[DFT (LDA)] Al₂AgS₃I (Cm) (remark: doubtful: it includes the strain energy of another functional's geometry): formation energy per atom = -0.91 eV/atom
[SevenNet-0+D3(BJ) (machine-learned potential)] MgGeO₃ (P2₁/m), ε_biax = +3.6% in the (001) plane, all other strains zero (remark: without LO-TO splitting): highest-frequency Γ mode without LO–TO splitting = 793 cm^-1; vs measured: unstrained MgGeO3 (R-3): highest zone-centre phonon 722 cm⁻¹ (powder, Raman and infrared spectroscopy)